r²SCAN run on benitoite-type BaTiSi3O9 finished: c-axis length = 9.795 Å; vs observed: a = 6.61, c = 9.72 Å (benitoite)
HSE06+D3 run on half-Heusler hafnium nickel stannide finished: K0 = 152 GPa
r2SCANh run on monoclinic NdPO4 (neodymium(III) phosphate) [P2_1/c, No. 14] finished: shear modulus (isotropic average) = 63.6 GPa, E_iso = 164 GPa, polycrystalline Poisson's ratio ν = 0.288, elastic stiffness constant C11 = 276 GPa, elastic stiffness constant C12 = 73.8 GPa, elastic stiffness constant C13 = 77.4 GPa; vs observed: shear modulus = 61 GPa (monazite), Young's modulus = 157 GPa (monazite)
revPBE+D3 run on alpha-niobium hemicarbide [Pnma, No. 62] finished: cell volume per atom = 13.5 A^3/atom
MS2 run on face-centered cubic palladium finished: a-axis lattice constant = 3.885 Å; vs observed: a = 3.89 Å (cubic)
RPA run on Os [P63/mmc], on the r2SCAN structure finished: K0 = 416 GPa; vs observed: bulk modulus = 395 GPa (hexagonal, helium pressure medium, high-pressure X-ray diffraction)
r2SCANh run on CrF2 [P21/c] finished: cell volume per atom = 13.0 A^3/atom; vs observed: volume = 12.96 Å³/atom (diffraction)
HSE06+D3 run on tetragonal Ba2GdNbO6 (barium gadolinium niobate) [I4/m, No. 87] finished: a-axis lattice constant = 5.919 Å, c-axis length = 8.480 Å; vs observed: a = 5.994, c = 8.511 Å (tetragonal)
HSEsol run on rhombohedral Li3Al2 [R-3m, No. 166] finished: enthalpy of formation = -0.21 eV atom⁻¹
optB86b-vdW run on monoclinic GdCd4O(BO3)3 [Cm, No. 8] finished: net spin moment = 0.39 μ_B/atom
revPBE run on B2 LuIr [Pm-3m] finished: cell volume per atom = 19.3 A^3/atom; vs observed: volume = 18.50 Å³/atom (diffraction)
GGA-PBE run on corundum-type Mg4Nb2O9 (remark: of the electrons alone, at long wavelengths) finished: optical refractive index = 2.01, birefringence Δn = 0.0182
PBE0 run on cotunnite-type tin dichloride [Pnma, No. 62] finished: cell volume per atom = 30.0 A^3/atom; vs observed: volume = 26.49 Å³/atom (diffraction)
r2SCAN+rVV10 run on cubic CeRh3 [Pm-3m, No. 221] finished: net spin moment = 0.00 μ_B/atom
optB88-vdW run on orthorhombic TiOCl (titanium(III) oxide chloride) [Pmmn, No. 59] finished: elastic stiffness constant C33 = 32.3 GPa, elastic stiffness constant C44 = 16.9 GPa, elastic stiffness constant C66 = 43.6 GPa
r2SCAN+D4 run on cubanite (CuFe2S3) [Pnma, No. 62] finished: shear modulus (isotropic average) = 25.2 GPa, E_iso = 67.6 GPa, polycrystalline Poisson's ratio ν = 0.344, elastic stiffness constant C11 = 116 GPa, elastic stiffness constant C12 = 48.5 GPa, elastic stiffness constant C13 = 50.4 GPa
r2SCANh run on orthorhombic BaMgF4 (barium magnesium tetrafluoride) [Cmc2_1, No. 36] finished: low-frequency dielectric constant = 10.4; vs observed: BaMgF4 (Cmc21): static permittivity = 10 (film)
r²SCAN run on tetragonal WOCl4 (tungsten tetrachloride oxide) [I4, No. 79] finished: cohesive energy = 4.06 eV atom⁻¹
vdW-DF2 run on orthorhombic KFeO2 (potassium monoferrite) [Pbca, No. 61] finished: a-axis lattice constant = 5.699 Å, cell length b = 11.399 Å, c-axis length = 16.182 Å; vs observed: a = 5.6, b = 11.26, c = 15.941 Å (320 K, neutron powder diffraction, on the paper's own axes)
HSEsol run on rock salt lanthanum monosulphide [Fm-3m, No. 225] finished: K0 = 94 GPa; vs observed: bulk modulus = 89 GPa
HSEsol run on RbAuI3 [C2/m] finished: enthalpy of formation = -0.74 eV atom⁻¹
r2SCAN+D3 run on cementite (triiron carbide) [Pnma, No. 62] finished: a-axis lattice constant = 5.155 Å, cell length b = 6.516 Å, c-axis length = 4.525 Å; vs observed: a = 5.09 Å (oP16, on the paper's own axes)
r2SCAN-L run on orthorhombic plumbous chloride finished: calculated smallest direct band-gap energy Eg,dir = 4.23 eV; vs observed: band gap = 4.88 eV (orthorhombic, 298 K)
PBE0 run on CdCl2-type NiI2 [R-3m] finished: low-frequency dielectric constant = 6.2; vs observed: static permittivity = 6.2 (along c, infrared reflectivity)
r2SCAN+rVV10 run on orthorhombic NiNb2O6 (nickel(II) niobate) [Pbcn, No. 60] finished: cohesive energy = 6.55 eV atom⁻¹
BLYP run on cubic LiF (lithium fluoride) [Fm-3m, No. 225] finished: cell volume per atom = 8.5 A^3/atom; vs observed: volume = 8.17 Å³/atom (diffraction)
DD-r2SCANH with spin-orbit coupling run on orthorhombic iron ditelluride, using the r²SCAN-relaxed structure finished: calculated smallest direct band-gap energy Eg,dir = 1.22 eV
r2SCAN+rVV10 run on tetrahedrite Cu12Sb4S13 finished: cell volume per atom = 18.6 A^3/atom; vs observed: volume = 19.00 Å³/atom (295 K, diffraction)
rev-vdW-DF2 run on rhombohedral CsIO3 (caesium iodate) [R3m, No. 160] finished: a-axis lattice constant = 6.555 Å, c-axis length = 8.078 Å; vs observed: a = 6.605 Å
GGA-PBEsol run on cubic strontium difluoride finished: K0 = 73 GPa; vs observed: bulk modulus = 71.4 GPa (at 298 K, by ultrasonic pulse superposition, on a single crystal)
rev-vdW-DF2 run on KLuW2O8 [C2/c] finished: cell volume per atom = 12.9 A^3/atom; vs observed: volume = 12.85 Å³/atom (293 K, diffraction)
PBE0 run on orthorhombic Ba2SmInSe5 [Cmc2_1, No. 36] (remark: 4f levels left out) finished: calculated smallest direct band-gap energy Eg,dir = 2.69 eV